First-principles data

* TaNb2Ni2Al7 (space group Cm, #8): SCAN density of states within about 0.4 eV of the Fermi level 0.578 states/eV per atom
* Co5Ga4Al (space group P4/mmm, #123), +0.75% axial strain in the [110] direction: r²SCAN mean transverse strain -0.196 %
* W3Sn (space group Pm-3n, #223): LDA volume 16 Å³ per atom
* NaReF6 (space group Fm-3m, #225): GGA-PBEsol volume 18 Å³ per atom
* W2VSe6 (space group Cm, #8): mBEEF calculated band gap 0.0 eV
* Cs2HI (space group P4/mbm, #127), biaxial ε_∥ = -0.5%, (001) plane: PET-OMAD-S+D3(BJ) (machine-learned potential) lowest optical phonon at the zone centre (negative if imaginary) -33.17 cm⁻¹
* Ca2Zn2GeSn (space group P-6m2, #187): PET-OMat-S (machine-learned potential) lowest optical phonon at the zone centre (negative if imaginary) -63.23 cm⁻¹
* FeGaO3 (space group P63/mmc, #194), AFM ↑↓↑↓: r²SCAN magnetic moment 0.0 μB per atom; vs experiment: FeGaO3 (orthorhombic Pc2_1n, Pna21): saturation moment per atom 0.09 μB (ceramic, 5 K, vibrating sample magnetometry)
* Hf2Ti3CN4 (space group I4mm, #107), (110)-plane biaxial strain: -3%, cell clamped out of plane: GGA-PBEsol density of states within about 0.2 eV of the Fermi level 0.322 states/eV per atom, energy relative to the unstrained cell 46.18 meV/atom, mean in-plane stress, positive in tension -25.45 GPa
* PbCd2STe2 (space group Imm2, #44): r²SCAN hole mass (harmonic mean over directions) 0.768 m_e
* Lu6As2Sb3Bi (space group C2/m, #12): BEEF-vdW calculated band gap 0.0 eV
* Fe4CoAl2 (space group R-3m, #166), P = 2 GPa: LDA volume 11 Å³ per atom
* TiCu2Al (space group P63/mmc): WC calculated band gap 0.0 eV
* Fe5Co2Ni5 (space group C2/m, #12), sheared by +2.25% between the [010] and [001] axes: MACE-MPA-0 (machine-learned potential) energy relative to the unstrained cell 2.154 meV/atom, shear stress 2.685 GPa
* CaNiF6 (space group R-3, #148), biaxial ε_∥ = +1.2%, (11-20) plane: HSE calculated band gap 4.3 eV
* GaAl2Bi3 (space group P3m1, #156), in the GaAl2Sb3 lattice: HSE calculated band gap 0.2 eV
* Ba2HgMoO6 (space group Fm-3m, #225): MACE-MPA-0 (machine-learned potential) volume 16 Å³ per atom
* CsCN (space group R3m): BEEF-vdW electron effective mass 0.80 electron masses
* r-BN (space group R3m), at 6 GPa: rVV10 volume 8 Å³ per atom; vs experiment: BN (F-43m) at ambient pressure: volume 5.91 Å³/atom (diffraction)
* Pd7Ge (space group Fm-3m, #225), biaxial ε_∥ = -1.2%, (001) plane: optPBE-vdW calculated band gap 0.0 eV
* VMoB2 (space group Amm2): TM formation energy -0.8 eV per atom
* RuInF6 (space group R-3m, #166): HISS (remark: not the ground state) calculated band gap 0.7 eV
* SrNiCu4 (space group P-6m2, #187): PET-OMat-S (machine-learned potential) elastic constant C44 47.91 GPa, Poisson's ratio (Hill average) 0.304, longitudinal speed of sound in a polycrystal 4.485 km/s, transverse speed of sound in a polycrystal 2.379 km/s, elastic Debye temperature 316.7 K
* MgPb5Se6 (space group R32, #155): r²SCAN median energy of the optical transitions 3.704 eV
* Fe4Al3 (space group I4/mmm, #139): GGA-PBEsol formation energy -0.2 eV per atom
* Pr2O2Te (space group P-3m1, #164): WC density of states within about 0.2 eV of the Fermi level 3.435 states/eV per atom, spin polarisation near the Fermi level 100 %, largest spin moment on one atom 1.918 μB
* C26H18Se2 (space group P-1), at 1 GPa: rVV10 lowest optical phonon at the zone centre (negative if imaginary) 36.68 cm⁻¹
* ScFe2Ga4 (space group I4/mmm), at 8 GPa: PBEsol+DMFT calculated band gap 0.0 eV
* CoIrNi2Cu2 (space group C2/m, #12): GGA-PBEsol formation energy 0.1 eV per atom
* GaAl4AsSb4 (space group Imm2, #44): B3LYP calculated smallest direct gap 1.660 eV
* Ir8Cu (space group I4/mmm, #139): GFN1-xTB (tight binding) volume 15 Å³ per atom
* Ti2Cr2C3 (space group R-3m), on the lattice of Ti2Mo2C3: HSE calculated band gap 0.0 eV